## Au2Ba2Pt (Cmcm)
r2SCAN results
density: 9.86 g/cm³
energy above competing phases: 41 meV/atom
cohesive energy: 4.13 eV/atom
states at Fermi level: 0.26 per eV per atom

## F6SnTi (Fm-3m), substrate: MgO(001)
r2SCAN results
strain at the best simple match to MgO(001): 1.3 %
strain at the best match to MgO(001) that keeps its symmetry: 1.3 %
strain at the best simple match to MgO(001) that keeps its symmetry: 1.3 %
smallest cell that fits MgO(001) within 2%: 35 Å²

## Ge2Pt2Sm (P4/nmm)
r2SCAN results
shear modulus: 30 GPa
Young's modulus: 84 GPa

## LuI2 (P-3m1), (10-13) surface
r2SCAN+D4 results
remark: perhaps lowered by a distortion
surface energy: 0.2 J/m2

## Al3Au2Si (Pn-3m)
r2SCAN results
formation energy: -0.3 eV/atom

## CoGa5Ti (P4/mbm)
r2SCAN results
volume: 15 Å³/atom

## Zn11Ga6Ti6O32 (R-3m)
HSE06 results
volume: 11 Å³/atom

## C3Hf2W (10-12) surface (P6_3/mmc)
r2SCAN results
surface energy: 2.9 J/m2

## B18HfPt2Ti10 (Cmmm)
a learned potential, on a structure that the potential relaxed and DFT didn't results
volume by a learned potential, on a structure that it relaxed and DFT didn't: 9.50 Å³ per atom
formation energy by a learned potential, on a structure that it relaxed and DFT didn't: -1.021 eV per atom
energy above rivals by a learned potential, on a structure that it relaxed and DFT didn't: 28 meV per atom

## Ag2NiO2 (R-3m)
r2SCAN+U results
bulk modulus: 150 GPa

## Ga3Y (P6_3/mmc)
r2SCAN results
mean surface energy of the equilibrium shape: 1.04 J/m²
share of the equilibrium shape on its main form of face: 38 %
flatness of the equilibrium shape: 1
elongation of the equilibrium shape: 1.08
sphericity of the equilibrium shape: 0.96
formation energy of a 5 nm particle: -0.424 eV per atom

## CaNb2O4 (Cmcm)
r2SCAN results
density: 5.77 g/cm³
energy above competing phases: 249 meV/atom
cohesive energy: 6.44 eV/atom
states at Fermi level: 0.30 per eV per atom

## CsGe12La5Ni12 (P4/mmm)
r2SCAN results
net magnetic moment: 0.0 μB/atom

## SiC (P63)
r2SCAN results
density: 3.18 g/cm³
energy above competing phases: 38 meV/atom
cohesive energy: 6.40 eV/atom
observed: SiC (4-layer polytype, P63mc): density 3.2 g/cm³ (ceramic, sintered, mixed 4H/6H, powder with 1.69 wt% O); SiC (phase not stated): cohesive energy 1183 kJ/mol, or 6.13 eV per atom

## LaNbO4 (I41/a)
an estimate of Ce³⁺'s light (PBEsol ΔSCF and a learned potential's force constants, scaled to measurement) results
estimated energy of Ce³⁺'s 5d-4f emission: 3.02 eV

## PbSSeSn (Cm)
vdW-DF3-opt2 results
density: 6.92 g/cm³
energy above competing phases: 25 meV/atom

## Nd4Sm2O9 (C2/m)
r2SCAN results
density: 7.27 g/cm³
energy above competing phases: 5 meV/atom

## LiVO3 (C2/c)
r2SCAN results
shear modulus: 15 GPa
Young's modulus: 37 GPa

## H2OZn (P2_13)
r2SCAN results
computed least direct gap: 4.57 eV

## CO2Sc3 (C2/m)
r2SCAN results
density: 4.28 g/cm³
energy above competing phases: -11 meV/atom
cohesive energy: 6.79 eV/atom
states at Fermi level: 0.22 per eV per atom

## ZrBr2 (zirconium(II) bromide) (P-1), (011) facet
r2SCAN+rVV10 results
surface energy: 0.2 J/m2

## CuMg4O5 (Pnnm)
r2SCAN+U results
volume: 9 Å³/atom

## CrB-type ScSi (Cmcm), (010) surface, slab: large
RPBE results
adsorption energy of OH by RPBE: -1.42 eV

## Al2RbSbTe2 (P-4m2)
HSE06+D3 results
formation energy: -0.6 eV/atom

## Ga3InS5 (C2)
r2SCAN+rVV10 results
density: 3.92 g/cm³
cohesive energy: 3.76 eV/atom

## MgCN2 (magnesium carbodiimide) (I-42d)
r2SCAN+rVV10 results
shear modulus: 140 GPa
Young's modulus: 354 GPa

## Re3B4 (P63/mmc), (10-11) surface
r2SCAN results
surface energy: 3.6 J/m2

## As4CdHgSi2 (P222_1)
r2SCAN results
binding energy of a hydrogen-like donor: 2.2 meV
orbital radius of a hydrogen-like donor: 187.8 Å
static permittivity that screens a point charge: 17.7

## ClNZn2 (Pna2_1)
r2SCAN+rVV10 results
density: 4.57 g/cm³
energy above competing phases: -100 meV/atom
cohesive energy: 3.05 eV/atom

## AgCu4I5 (I-4)
r2SCAN results
bulk modulus: 40 GPa

## kurnakovite (MgB3O3(OH)5·5H2O)
r2SCAN+rVV10 results
bulk modulus: 45 GPa

## Ba3YIn2O4 (P-421m)
r2SCAN results
surface energy of the lowest termination of the easiest face: 0.47 J/m²
work function of the lowest termination of the easiest face: 0.96 eV